Crystal, Space group, Case, expt., Functional, Result
tungsten(IV) sulfide, P63/mmc, -, -, MS2, electron effective mass 0.51 m₀
YSc4Al3N8, Pm, -, -, DFT-PBE, computed band gap E_g 0.49 eV
marcasite-type nickel diarsenide, -, -, "a = 4.758, b = 5.795, c = 3.545 Å (powder, on the paper's own axes), density 7.1 g/cm³ (rammelsbergite, specific gravity of natural mineral, ±0.1)", DFT-PBEsol, a-axis length 4.729 angstrom; unit-cell parameter b 5.753 angstrom; lattice constant c 3.526 angstrom; density 7.219 g/cm³; average nearest-neighbor distance 2.329 angstrom; minimum distance between any two atoms 2.329 angstrom
hafnium(IV) oxide(100), Pca21, film thickness 5.2 Å, HfO2 (phase not stated): electron affinity 2.7 eV, HSE06@PBE, E_vac − E_CBM 2.74 eV